DFT results

| Crystal | Space group | System | measured | Functional | Remark | Result |
|---|---|---|---|---|---|---|
| Ag6InAl | R-3 | neutral In-on-Al antisite, 32-atom cell | - | PBEsol | - | density of states within about 0.4 eV of the Fermi level 0.263 states/eV per atom |
| ordered SrMg0.8Zn0.2 | P4/mmm | (101) surface, t_film = 11.9 Å | - | BEEF-vdW | - | work function 3.0 eV |
| L12 Pd3Ti | - | cadmium on the palladium site, substituted fraction x = 1/24 | - | vdW-DF3-opt1 | doubtful: it includes the strain energy of another functional's geometry | substitution energy 1.6 eV |
| Zr2MoSi2 | P4/mbm | neutral Mo vacancy, 30-atom cell, from the pure elements | - | MS-PBEl | doubtful: it includes the strain energy of another functional's geometry | formation energy 2.5 eV |
| Cs4PtO4 | I4/m | - | - | PBEsol | without LO-TO splitting | highest zone-center phonon 621 cm-1 |
| AlGa4Au3Y2 | C222 | hafnium on the yttrium site, substituted fraction x = 1/6 | - | r2SCAN | - | density of states within about 0.4 eV of the Fermi level 0.328 states/eV per atom |
| ordered Sn0.125Ge0.625Si0.25 | P3m1 | - | - | PBEsol | - | lattice constant a 4.020 Å; lattice constant c 26.67 Å |
| Nb2CN | P3m1 | tungsten on the niobium site (site 3 of 4), W doping level: 25% | - | HSE06 | - | density of states within about 0.4 eV of the Fermi level 0.303 states/eV per atom |
| MoCrC | P3m1 | neutral Cr-on-Mo antisite, 27-atom cell | - | HSEsol | - | density of states within about 0.4 eV of the Fermi level 0.502 states/eV per atom |
| Tl3RbI4 | Cmmm | neutral thallium on the rubidium site, supercell size: 32 atoms, reference: pure elements | - | HSE06 | doubtful: it includes the strain energy of another functional's geometry | formation energy 1.7 eV |
| ZnRhCa | C2/m | - | - | r2SCAN | - | density of states within about 0.4 eV of the Fermi level 0.518 states/eV per atom |
| Ga2Cs2As2O | - | slab cut parallel to the (110) plane, about 8 Å thick, orientation given in the ordered crystal's axes, with thallium in place of the outermost cesium | - | r2SCAN | - | electron affinity 3.0 eV |
| Ti2MgC | R3m | phosphorus on the carbon site, substituted fraction x = 1/7 | - | AM05 | - | density of states within about 0.4 eV of the Fermi level 0.763 states/eV per atom |
| ZrS3 | P21/m | Co substituting for Zr, 1 in 8 | - | rVV10 | - | substitution energy 5.6 eV |
| Pd2Au4In3 | C2/c | (001) surface, 10.2 Å film | - | HSE06 | - | density of states within about 0.2 eV of the Fermi level 0.234 states/eV per atom |
| Pt3Si | C2/m | - | - | PET-OMat-S (machine-learned potential) | - | volume 15 Å³/atom |
| InCdAgS3 | Cm | (010) surface, t_film = 8.1 Å | - | LDA | doubtful: it includes the strain energy of another functional's geometry | surface energy 0.5 J/m2 |
| NbPt2 | Immm | - | - | HISS | - | density of states within about 0.4 eV of the Fermi level 0.400 states/eV per atom |
| PtMg2SrGe | I4mm | (100) surface, t_film = 4.4 Å | - | SG4 | - | surface energy 1.0 J/m2 |
| NiYMg2 | - | slab cut parallel to the (001) plane, about 12 Å thick, orientation given in the ordered crystal's axes, with zinc in place of the outermost magnesium | - | r2SCAN | - | calculated band gap 0.0 eV |
| CaNi3Cu2 | P6/mmm | - | - | r2SCAN+rVV10 | - | density of states within about 0.4 eV of the Fermi level 0.889 states/eV per atom |
| Mg2La3In4 | C2/m | (010) surface, 5.0 Å film | - | HSE06 | doubtful: it includes the strain energy of another functional's geometry | surface energy 0.9 J/m2 |
| SnCa2S4 | Pbam | (100) surface, t_film = 14.1 Å | - | r2SCAN+D3(BJ) | - | surface energy 1.1 J/m2 |
| Os2TiMg | Cmmm | - | - | MS0 | - | volume 15 Å³/atom |
| cation-ordered rock-salt NbLi3O4 | - | gallium on the niobium site, substituted fraction x = 1/4 | - | r2SCAN+D3(BJ) | - | substitution energy 8.2 eV |
| Cu2GeS3 | Imm2 | As substituting for Ge, 1 in 5 | - | r2SCAN | - | lattice constant a 3.823 Å; lattice constant b 11.05 Å; lattice constant c 5.246 Å; mean distance from the doped site to its 4 nearest neighbours 2.437 Å; change in volume per atom 0.909 % |
| AgAu | Pmma | (001) surface, t_film = 15.0 Å | - | PBEsol | - | work function 5.1 eV |
| NiC2N2S2 | C2/m | - | volume = 15.96 Å³/atom (2 K, diffraction) | LDA | - | volume 14 Å³/atom |
| tetragonal Na3SbS4 | P-421c | neutral H interstitial, 32-atom cell, from the pure elements | - | MACE-MPA-0+D3(BJ) (machine-learned potential) | - | formation energy 0.3 eV |
| four-layer hexagonal RuBaO3 | - | - | - | PBEsol | - | density of states within about 0.4 eV of the Fermi level 0.603 states/eV per atom |
| Nb4CrFeB4 | P4/m | - | - | LDA | - | bulk modulus 283 GPa |
| ferroelectric NbLiO3 | R3c | tellurium on the lithium site, substituted fraction x = 1/8 | - | r2SCAN | - | substitution energy 8.7 eV |